Calculations on rhombohedral Ca2SeI2 (space group R-3m, rhombohedral) with DD-RSH-CAM with spin-orbit coupling yield a calculated E_g of 4.47 eV.
Calculations on scheelite-type BiAsO4 with DD-r2SCANH with spin-orbit coupling yield a calculated E_g of 4.50 eV.
With r2SCAN+U, we obtain for brownmillerite Sr2Fe2O5 (space group Ima2, orthorhombic) a magnetic moment of 0.00 μB per atom.
Calculations on Lu3Ir8B6 (space group Fmmm) with r2SCAN meta-GGA yield a magnetic moment of 0.00 μB per atom.
Calculations on μ-Nb6Co7 (space group R-3m, rhombohedral) with DFT (PBE) yield a D_calc of 9.03 g/cm³, a formation energy with respect to competing phases of 6 meV/atom, an E_coh of 6.11 eV atom⁻¹ and an electronic DOS g(E_F) of 1.23 per eV per atom.
Calculations on KBiP2S6 (space group P21) with r2SCAN+rVV10 yield a D_calc of 3.49 g/cm³, a formation energy with respect to competing phases of -30 meV/atom and an E_coh of 3.54 eV atom⁻¹.
With r2SCAN meta-GGA, we obtain for cubic Nb2Rh6B (space group Fm-3m, cubic) a magnetic moment of 0.00 μB per atom.
Calculations on monoclinic Al2TaO5F (space group C2/m, monoclinic) with HSE06 hybrid DFT yield a calculated E_g of 5.71 eV.
Calculations on monoclinic NaBiS2 (space group C2/c, monoclinic) with DFT (PBE) yield a calculated E_g (direct) of 1.05 eV. As measured, NaBiS2 (alloy, Fm-3m) has a band gap of 1.4 eV (nanostructure, optical absorption).
With r2SCAN meta-GGA, we obtain for rhombohedral Ca5SiSb2 (space group R-3m, rhombohedral) an E_f of -0.94 eV atom⁻¹.
Calculations on monoclinic TiNbCl8 (space group C2, monoclinic) with r2SCAN+rVV10 yield a D_calc of 2.91 g/cm³ and an E_coh of 3.93 eV atom⁻¹.
With HSE06 hybrid DFT, we obtain for KBaLaI6 (space group P312) a calculated E_g (direct) of 4.51 eV.